Computed values

Formula  Symmetry  Case  Functional  Remark  Result  observed
rock-salt sodium fluoride  Fm-3m  -  B3LYP  -  Debye temp. 487 K  Debye temperature 474.5 K (rock salt, from elastic constants)
rock-salt CaO  Fm-3m  on the r2SCAN structure  r²SCAN with independent particles and r²SCAN's gap, where absorption reaches 1 per μm  by direct transitions alone, 0.38 eV above the indirect gap  theoretical optical bandgap (Eg^opt) 4.57 eV  optical gap 6.9 eV (at an unstated temperature)
Mn2ZnAs2  P-3m1  -  PBE0  -  average volume per atom 20.4 Å³ per atom  volume 19.13 Å³/atom (diffraction)
CaCuP2O7  P21/c  -  DFT-PBE  of the electrons alone, at long wavelengths  index of refraction 1.88; birefringence 0.198  -